Simulation summary

1. MgZrPd2 (I4/mmm, #139): HSE06 computed band-gap energy 0.00 eV
2. CaYC4 (Cmmm, #65), +3% uniaxial strain along [001], other dimensions held: r2SCAN+D3(BJ) electronic DOS in a window of about ±0.2 eV centered on the Fermi energy 0.148 states/eV per atom, total energy per atom referenced to zero strain 6.543 meV/atom, σ (uniaxial, tension positive) 4.520 GPa
3. anti-CdI2-type Ti2O (P-3m1): LDA electronic DOS in a window of about ±0.2 eV centered on the Fermi energy 0.359 states/eV per atom, average electron speed at the Fermi level 3.836 10⁵ m/s
4. Na2InBiIBr5 (P1, #1): PET-OMat-S (machine-learned potential) lowest optical phonon frequency at Γ (imaginary shown as negative) 30.98 cm-1
5. Pt4Pd6LiAu (I4/mmm, #139): BEEF-vdW volume 15.8 Å³/atom
6. TaAu (P4/nmm, #129), -1.2% uniaxial strain along [100]: r2SCAN (remark: doubtful) total energy per atom referenced to zero strain 2.108 meV/atom
7. TaPt2 (Immm, #71), at 3 GPa: r2SCAN (remark: without LO-TO splitting) highest-frequency Γ mode without LO–TO splitting 175 cm-1
8. GaAl3PAs3 (Cm, #8): r2SCAN shortest P–neighbor distance in the first coordination shell 2.380 Å, longest center-to-vertex distance in the P coordination polyhedron 2.400 Å
9. MoNAs (Cmc2_1, #36): r2SCAN ρ_calc 8.143 g/cm³, mean nearest-neighbour (NN) spacing 2.003 Å, a 3.048 Å, b lattice parameter 10.40 Å, unit-cell parameter c 4.757 Å, average distance from the N site to its 5 nearest neighbors 2.167 Å
10. Sr5S4Te (I4/m): r2SCAN static dielectric constant 11.8
11. full-Heusler Ba2AuSb: GAM formation enthalpy -0.70 eV/atom
12. spinel zinc gallate: LDA volume 10.1 Å³/atom
13. Rb2AlF6 (P-3m1, #164), on the lattice of K2AlF6: SevenNet-l3i5 (machine-learned potential) (remark: without LO-TO splitting) highest-frequency Γ mode without LO–TO splitting 505 cm-1
14. SbOCl2Br (C2/m): PET-OMAD-S+D3(BJ) (machine-learned potential) volume 22.6 Å³/atom
15. Au2PdIn (I4/mmm, #139): r2SCAN volume 17.5 Å³/atom
16. Ca2PtO4 (Cmmm, #65): PBEsol elastic-constant Debye temperature TD 413.8 K
17. AlZrZn2 (P4/mmm, #123): vdW-DF-cx computed band-gap energy 0.00 eV
18. zinc telluride (ZnTe), +1.5% shear strain between [001] and [110]: r2SCAN total energy per atom referenced to zero strain 0.700 meV/atom, τ 0.505 GPa
19. Ag2HfZn3 (P4/mmm, #123): PET-MAD-S 1.6 (machine-learned potential) (remark: doubtful: it relaxed to a cell whose proportions differ from the given one's by over 8%) elastic stiffness constant C44 66.10 GPa, Poisson's ratio (Hill) 0.351, longitudinal wave speed cL in a polycrystal 3.744 km s⁻¹, transverse wave speed cT in a polycrystalline solid 1.792 km s⁻¹, elastic-constant Debye temperature TD 237.1 K
20. D022 VPd3 (I4/mmm, #139), -2% biaxial strain in the (001) plane: r2SCAN a 3.778 Å, unit-cell parameter c 7.962 Å, ρ_calc 10.82 g/cm³, mean nearest-neighbour (NN) spacing 2.672 Å, shortest V–neighbor distance in the first coordination shell 2.672 Å, longest center-to-vertex distance in the V coordination polyhedron 2.744 Å [experimental value: unstrained VPd3 (D022, I4/mmm): a = 3.847, c = 7.753 Å]
21. CaAu5 (F-43m, #216): PBEsol resistivity ρ at 300 K 24.8 μΩ·cm
22. RuAl3 (P4_2/mnm, #136): r2SCAN+D3(BJ)-ATM volume 17.1 Å³/atom
23. CaBi2O6 (P-31m, #162), -1% biaxial strain in the (0001) plane: HSE06 lowest optical phonon frequency at Γ (imaginary shown as negative) 78.97 cm-1
24. Ag2SiS2Te (Imm2, #44): PET-OMat-S (machine-learned potential) volume 25.0 Å³/atom
25. MgLaCuP2 (P3m1, #156): PBEsol elastic stiffness constant C13 54.12 GPa, elastic stiffness constant C33 131.5 GPa, elastic stiffness constant C44 41.36 GPa, Poisson's ratio (Hill) 0.269, longitudinal wave speed cL in a polycrystal 5.463 km s⁻¹, transverse wave speed cT in a polycrystalline solid 3.072 km s⁻¹
26. Na2LiBrI2 (Cmcm): PBEsol (remark: doubtful: the cell and its end members may not have kept one structure) mixing enthalpy with respect to I4/mmm Na3BrI2 and I4/mmm Li3BrI2 9.276 meV/atom
27. K2P2SO5 (Imm2, #44): HSE06+BSE electron–hole binding energy of the lowest direct excitonic state 2.779 eV, lowest bright exciton energy 4.363 eV, BSE refractive index at 589 nm 1.619
28. Pb2SnGeAs4 (I-4, #82): PET-MAD-S 1.6 (machine-learned potential) (remark: without LO-TO splitting) highest-frequency Γ mode without LO–TO splitting 252 cm-1
29. K2HfTeO6 (Fm-3m, #225), -1.2% uniaxial strain along [001]: PBEsol volume 12.7 Å³/atom
30. VCuPd2 (P4/mmm, #123): LDA volume 13.0 Å³/atom
31. molybdenum mononitride (MoN) (P6_3/mmc, #194), -0.75% uniaxial strain along [0001]: MS2 computed band-gap energy 0.00 eV [experimental value: unstrained MoN (P63mc): band gap 0 eV (a metal, no gap)]
32. CdHg5Se3Te3 (P3m1, #156): Stillinger-Weber (force field) shear modulus (VRH average) 17.09 GPa, VRH Young's modulus 45.67 GPa, elastic stiffness constant C11 70.65 GPa, elastic stiffness constant C12 36.31 GPa, elastic stiffness constant C13 32.58 GPa, elastic stiffness constant C33 73.68 GPa